First-principles data

Calculations on Sr2SnSiGe in Pm with r2SCAN yield a DOS within ~0.2 eV of E_F of 0.297 states/eV per atom.
Calculations on Sc5SbAs4 in Immm with HSE06 yield an average volume per atom of 21.4 Å³ per atom.
With PET-OMat-S (machine-learned potential), we obtain for Sr2In2PAs in P-6m2 a min. optical phonon freq. at Γ (imag. as negative) of -85.05 cm⁻¹.
Calculations on NbW2Mo9 in Immm (+1.5% (010) biaxial strain, out-of-plane dimension fixed) with r2SCAN yield a min. optical phonon freq. at Γ (imag. as negative) of 132.6 cm⁻¹.
With r2SCAN, we obtain for Na3BiSe4 in I-42m a theoretical density of 3.646 g/cm3, a mean nearest-neighbor separation of 2.703 angstrom, a unit-cell parameter a of 6.733 angstrom, a cell length c of 11.93 angstrom and a mean distance between the bismuth site and the 4 closest atoms of 2.591 angstrom.
Calculations on rock-salt zinc monoxide in Fm-3m with r2SCAN (remark: doubtful: two programs disagree under PBEsol) yield an isotropic average of the lattice thermal conductivity tensor at room temperature of 10.76 W/(m K) and a Tr(κ_L)/3 at room temperature with zero isotopic mass variance of 10.91 W/(m K). Measurements on ZnO (P63mc) find a thermal conductivity of 60 W/(m K) (300 K).
Calculations on zinc-blende cadmium(II) selenide in F-43m (uniaxial [110] strain of -1.5%) with GLLB-SC yield a theoretical band gap E_g of 1.31 eV. Experiment gives unstrained CdSe (zincblende, F-43m) a band gap of 1.7 eV (300 K).
Calculations on CaC2N2Se2 in C2/c (uniaxial [010] strain of +1.2%) with r2SCAN yield a min. optical phonon freq. at Γ (imag. as negative) of 49.19 cm⁻¹.
Calculations on SnGe5Pb2 in R3m with PET-MAD-S 1.6 (machine-learned potential) yield an average volume per atom of 28.8 Å³ per atom.
With HSE06, we obtain for HfVSe2Te2 in P-6m2 (in the unit cell of HfMoSe2Te2) a DOS within ~0.2 eV of E_F of 0.337 states/eV per atom, a spin polarization ratio near the Fermi energy of 24.71 % and a largest atomic spin magnetic moment of 1.606 μ_B.
Calculations on Rb2TaSCl5 in I4mm with r2SCAN (remark: without LO-TO splitting) yield a highest phonon wavenumber at q = 0 (without LO–TO splitting) of 474 cm⁻¹.
Calculations on Ba2AgO4 in I4/mmm with SevenNet-l3i5 (machine-learned potential) yield an average volume per atom of 17.1 Å³ per atom.
With PBEsol, we obtain for NbCu2 in I4/mmm a Debye temperature from elastic constants of 364.3 K.
Calculations on AgSbS2 in Pnma with r²SCAN+D3(BJ) yield an electron effective mass of 0.36 m0.
With LDA, we obtain for Cu2Al2S2TeSe in P1 a formation energy from the elements of -0.64 eV/atom.
Calculations on Sr8RuPt3 in Pm-3m with HSE06 yield an average volume per atom of 33.5 Å³ per atom.
Calculations on BiO2 (dibismuth tetroxide) in C2/c (uniaxial [100] strain of -2.4%) with LDA yield an average volume per atom of 13.8 Å³ per atom. Experiment gives unstrained BiO2 (C2/c) a volume of 13.98 Å³/atom (diffraction).
Calculations on CdPtNiZn in I-4m2 with r2SCAN yield an average volume per atom of 14.5 Å³ per atom.
Calculations on HfMoCN in P-6 with MACE-MPA-0 (machine-learned potential) yield a formation energy from the elements of -0.48 eV/atom.
With r²SCAN+SOC, we obtain for NbIr3 in P63/mmc a DOS within ~0.4 eV of E_F of 0.393 states/eV per atom.
With MACE-MPA-0 (machine-learned potential), we obtain for V2PdGa in P4/mmm (remark: without LO-TO splitting) a highest phonon wavenumber at q = 0 (without LO–TO splitting) of 208 cm⁻¹.
With PBEsol, we obtain for CaCu4In in F-43m a ρ(300 K) of 13.6 micro-ohm cm.
Calculations on CaHfN2 in I-42d with MACE-MPA-0+D3(BJ) (machine-learned potential) (remark: doubtful: it relaxed to a cell whose proportions differ from the given one's by over 8%) yield an average volume per atom of 16.4 Å³ per atom.
Calculations on Be2Pb2PAs3 in C2 with MACE-MPA-0 (machine-learned potential) yield an average volume per atom of 22.9 Å³ per atom.
With PBEsol, we obtain for AlRu2B2 in P4/mbm an average volume per atom of 10.1 Å³ per atom.
Calculations on LaWN3 (lanthanum tungsten nitride) in P21/m (in the unit cell of YWN3) with DD-RSH-CAM yield a theoretical E_g (direct) of 2.390 eV. In the lab, unstrained LaWN3 (R3c) shows a smallest direct gap of 2.2 eV (powder).
With rMS-RPBEl, we obtain for Cs2La2SSe3 in P3m1 (+0.75% biaxial strain in the (0001) plane) a strain energy E_s of 0.745 meV per atom and a mean in-plane stress σ_∥ (positive = tensile) of 0.489 GPa.
Calculations on GeSi3 in P2/m (ε_biax = -1% in the (010) plane) with PBEsol yield an average volume per atom of 20.3 Å³ per atom.
Calculations on HRhS2 in Pmn21 (+2% (010) biaxial strain, out-of-plane dimension fixed) with rVV10 yield a theoretical band gap E_g of 0.33 eV.
Calculations on Al2B2P3Sb in R3m with PBEsol yield a hole effective mass (harmonic mean over directions) of 0.306 m0, a G_VRH of 60.25 GPa, a Hill-averaged Young's modulus of 150.2 GPa, an elastic stiffness constant C11 of 181.1 GPa and an elastic stiffness constant C12 of 50.95 GPa.
With PET-OMAD-S (machine-learned potential), we obtain for ScRu6P4 in P-6m2 a formation energy from the elements of -0.80 eV/atom.
With HSE06, we obtain for B35 iron monogermanide (uniaxial [1-100] strain of -2.4%) a DOS within ~0.2 eV of E_F of 0.302 states/eV per atom, a spin polarization ratio near the Fermi energy of -8.38 %, a largest atomic spin magnetic moment of 2.900 μ_B, a strain energy E_s of 5.541 meV per atom and a σ_uniaxial (tensile > 0) of -4.859 GPa. Measurements on unstrained FeGe (hexagonal, P6/mmm) find an ordered moment of 1.67 μB (for Fe, 4.2 K).